formula, space group, system, observed, theory, remark, result
C8H9NSe, "P-1, #2", (001) in-plane biaxial strain of +1.5%, -, rVV10, doubtful, direction-averaged hole mass mh (harmonic mean) 3.469 mₑ
Rh3B2 (rhodium boride), "Imma, #74", -, -, DFT-PBEsol, -, electronic DOS in a window of about ±0.2 eV centered on the Fermi energy 0.502 states/eV per atom
Sr2HfTiSe6, P4mm, at 1 GPa, -, DFT-PBEsol, -, mean atomic volume 25.7 A^3/atom
C2N4O4Se3, "C2/c, #15", -, -, GW (G0W0@r2SCAN), -, theoretical VBM–CBM gap 2.86 eV
O1-NiO2, "P-3m1, #164", uniaxial [1-100] strain of +1.6%, -, HSE06+D3, -, mean atomic volume 10.2 A^3/atom
Gd2CN2O2, "P-3m1, #164", (0001) in-plane biaxial strain of +1.5%, unstrained Gd2CN2O2 (P-3m1): a = 3.781 Å (powder X-ray diffraction), DFT-PBEsol, -, length of lattice vector a 3.809 Å; c-axis lattice parameter 8.068 Å; mass per unit volume 6.330 g cm⁻³; mean distance to the closest neighbouring atom 1.825 Å; shortest C nearest-neighbour distance 1.234 Å; longest C–neighbour distance in the first coordination sphere 1.234 Å
intermetallic YZnGa, "Imm2, #44", -, -, N12, -, electronic DOS in a window of about ±0.2 eV centered on the Fermi energy 0.591 states/eV per atom
MgZn3STe3, R3m, -, -, DFT-r2SCAN, -, direction-averaged hole mass mh (harmonic mean) 0.301 mₑ